formula & space group & method & V/N [Å^3/atom] & measured \\
\hline
SnClF (stannous chlorofluoride) & Pnma, #62 & r²SCAN & 23.4 & volume 22.59 Å³/atom (diffraction) \\
YLa3O6 & Pm, #6 & r²SCAN & 15.7 & - \\